## monoclinic CO$_2$ (P2$_1$/c)
HSE06 hybrid DFT results
computed band gap: 9.47 eV

## Co3Sn2S2 (R-3m)
BLYP results
volume: 17.1 Å³/atom
experiment: volume = 15.54 Å³/atom (diffraction)

## tetragonal Ti$_4$O$_4$TeS$_3$ (I4mm)
r²SCAN+D3(BJ) results
electron effective mass: 1.72 m_e

## monoclinic Hf$_2$Sn$_3$Se$_{10}$ (C2/m), biaxially strained by -0.75% in the (001) plane
r²SCAN+D3(BJ) results
lattice constant a: 13.92 Å
lattice constant b: 3.758 Å
lattice constant c: 14.82 Å
density: 6.441 g/cm³
mean distance to the nearest neighbour: 2.675 Å
shortest distance from Se to its first shell of neighbours: 2.658 Å